We ran HSE06 on Pb5S2Se3 in I4/mmm and found that its unit-cell parameter a is 4.311 Å, its lattice parameter c is 30.44 Å, its crystal density is 7.849 g/cm3, its nearest-neighbor distance averaged over all atoms is 2.998 Å, its minimum distance from Pb to its nearest neighbors is 2.944 Å and its distance from lead to the furthest atom in its first coordination sphere is 3.113 Å.
We ran r²SCAN on Ba2IrAgN in P4/mmm and found that its unit-cell parameter a is 5.802 Å, its lattice parameter c is 3.775 Å, its crystal density is 7.694 g/cm3, its nearest-neighbor distance averaged over all atoms is 2.608 Å and its average distance between Ba and its 2 nearest neighbours is 2.901 Å.
When TiNiGe in Pnma (uniaxial strain ε = +2% along [010]) is calculated with r²SCAN, the unit-cell parameter a is 6.189 Å, the length of lattice vector b is 3.799 Å, the lattice parameter c is 7.048 Å, the crystal density is 7.182 g/cm3, the nearest-neighbor distance averaged over all atoms is 2.449 Å and the minimum distance from Ge to its nearest neighbors is 2.365 Å. As measured, TiNiGe (Pnma) has a = 6.244, b = 3.747, c = 7.147 Å (powder, experimental cell quoted from ICSD 53862, on the paper's own axes). As measured, unstrained TiNiGe (NiTiSi type, Pnma) has a density of 7.11 g/cm³ (293 K, X-ray density, X-ray diffraction).
When SrCu2SiS3Se in P1 (-0.8% equibiaxial strain in (001)) is calculated with r²SCAN, the unit-cell parameter a is 5.910 Å, the length of lattice vector b is 5.944 Å, the lattice parameter c is 6.226 Å, the crystal density is 4.106 g/cm3, the nearest-neighbor distance averaged over all atoms is 2.292 Å and the minimum distance from Se to its nearest neighbors is 2.282 Å.
We ran HSE06 on Sr3Al2As3P in C2 (uniaxial strain ε = -1.2% along [100]) and found that its unit-cell parameter a is 13.33 Å, its length of lattice vector b is 10.41 Å, its lattice parameter c is 6.813 Å, its crystal density is 4.022 g/cm3, its nearest-neighbor distance averaged over all atoms is 2.641 Å and its minimum distance from As to its nearest neighbors is 2.465 Å.
We ran r²SCAN on FeAl in Imma and found that its unit-cell parameter a is 3.134 Å, its length of lattice vector b is 4.011 Å, its lattice parameter c is 8.094 Å, its crystal density is 5.406 g/cm3, its nearest-neighbor distance averaged over all atoms is 2.475 Å and its minimum distance from Fe to its nearest neighbors is 2.397 Å. In the lab, FeAl (Pm-3m) shows a density of 5.56 g/cm³.
When Mg2CdHgS2Se2 in Pmm2 (+1.5% equibiaxial strain in (010)) is calculated with r²SCAN, the unit-cell parameter a is 4.255 Å, the length of lattice vector b is 8.299 Å, the lattice parameter c is 5.948 Å, the crystal density is 4.614 g/cm3, the nearest-neighbor distance averaged over all atoms is 2.533 Å and the minimum distance from Mg to its nearest neighbors is 2.488 Å.
When GaAlAsSb in Pmc2_1 (-0.5% equibiaxial strain in (100)) is calculated with HSE06, the unit-cell parameter a is 4.192 Å, the length of lattice vector b is 7.187 Å, the lattice parameter c is 6.837 Å, the crystal density is 4.731 g/cm3, the nearest-neighbor distance averaged over all atoms is 2.511 Å and the minimum distance from Sb to its nearest neighbors is 2.630 Å.